Simulation summary

| Compound | Space group | System | Functional | Remark | Calculated band gap [eV] | experimental value |
|---|---|---|---|---|---|---|
| Cs3Ag2Cl5 | P4/mmm | - | r2SCAN+D4 | - | 2.92 | - |
| β-Y$_{2}$Si$_{2}$O$_{7}$ | - | - | HSE06@PBE | - | 6.64 | - |
| monoclinic RuIr$_{5}$ | C2/m, No. 12 | -3.6% uniaxial strain along [001] | WC | - | 0.00 | - |
| AsSbSTe$_{2}$ | - | two-dimensional structure, +3% biaxial strain in its plane | HSE06@PBE | - | 1.19 | - |
| CuGaSiO4 | Cc | - | r²SCAN | - | 0.94 | - |
| zincblende MgO | - | on the lattice of ZnO | PBE0 | - | 5.96 | unstrained MgO (Fm-3m): band gap 8.0 eV (probably optical gap) |
| hexagonal La$_{2}$LuAlO$_{6}$ | P$\bar{6}$m2, No. 187 | - | optB88-vdW | - | 3.36 | - |
| trigonal WSiC$_{2}$ | P3m1, No. 156 | P3m1 order with 12% unlike pairs | r²SCAN | - | 0.00 | - |
| rhombohedral GaSc$_{3}$O$_{6}$ | R3, No. 146 | -1% biaxial strain in the (0001) plane | HSE06 | - | 6.19 | - |
| tetragonal YScN$_{2}$ | P4/mmm, No. 123 | -3% uniaxial strain along [100] | HSE06 | doubtful: the step to a band edge, which was taken from another method's bands, may not hold here | 0.79 | - |
| hexagonal Ta$_{2}$SeS | P$\bar{6}$m2, No. 187 | - | GGA-PBEsol | - | 0.00 | - |
| monoclinic In$_{2}$ScBN$_{4}$ | Cm, No. 8 | - | LDA | - | 0.75 | - |
| hexagonal InSn | P6$_{3}$/mmc, No. 194 | - | PBE+D3(BJ) | - | 0.00 | InSn (phase not stated): band gap 0 eV (a metal, no gap) |
| trigonal TiSiC$_{2}$ | P3m1, No. 156 | - | r²SCAN | - | 1.37 | - |
| GaAsP$_{2}$ | - | two-dimensional structure, +1.5% uniaxial strain along a shortest lattice vector | HSE06@PBE | - | 1.13 | - |
| orthorhombic Ge$_{2}$N$_{2}$O | Cmc2$_{1}$, No. 36 | on the lattice of Ti2N2O | GGA-PBE | - | 0.92 | - |
| AgHTa2O6 | R3 | - | PBE0@PBE | - | 4.98 | - |
| FeB-type TiSi | Pnma | +1.5% uniaxial strain along [001] | WC | - | 0.00 | unstrained TiSi (Pnma): band gap 0 eV (metallic, no gap) |
| cubic Sn$_{3}$SiC$_{4}$ | P$\bar{4}$3m, No. 215 | -0.5% biaxial strain in the (001) plane | GGA-PBEsol | - | 1.60 | - |
| tetragonal PdCo$_{2}$Ni | P4/mmm, No. 123 | - | GGA-PBEsol | - | 0.00 | - |
| triclinic PbGeSeS$_{3}$ | P1, No. 1 | on the lattice of SnGeSeS3 | HSE06@PBE | - | 1.43 | - |
| rhombohedral PbSnP$_{2}$ | R3m, No. 160 | - | HSE06@PBE | - | 0.88 | - |
| Fe2AuGa | Fm-3m | - | GGA-PBEsol | - | 0.00 | - |
| rhombohedral PbAl$_{2}$ZrO$_{6}$ | R32, No. 155 | on the lattice of BaAl2ZrO6 | GGA-PBEsol | - | 2.24 | - |
| orthorhombic TiSiO$_{4}$ | Cmmm, No. 65 | - | HSE06 | - | 2.70 | - |
| tetragonal PbTiO$_{2}$Se | P4/mmm, No. 123 | - | GGA-PBE | - | 0.00 | - |
| tetragonal RuAl$_{2}$ | I4/mmm, No. 139 | -1% uniaxial strain along [100] | GGA-PBEsol | - | 0.00 | unstrained RuAl2 (Fddd): band gap 0.3 eV (polycrystal, 95% dense, Arrhenius fit of resistivity above 500 K) |
| antifluorite K$_{2}$SnCl$_{6}$ | - | - | PBE0 | - | 4.46 | - |
| 3C-SiC | F$\bar{4}$3m, No. 216 | - | GW (G0W0 from PBE) | - | 2.16 | band gap 2.39 eV (3C, 298 K) |
| tetragonal Hf$_{3}$ZrO$_{8}$ | P$\bar{4}$2m, No. 111 | -2.25% biaxial strain in the (001) plane | WC | - | 4.49 | - |
| monoclinic Ni$_{3}$Se$_{4}$ | - | - | GGA-PBE | - | 0.00 | band gap 0 eV (metallic, no gap) |
| MnTe2 | Pa-3 | -1.5% biaxial strain in the (110) plane | GGA-PBE | - | 0.00 | - |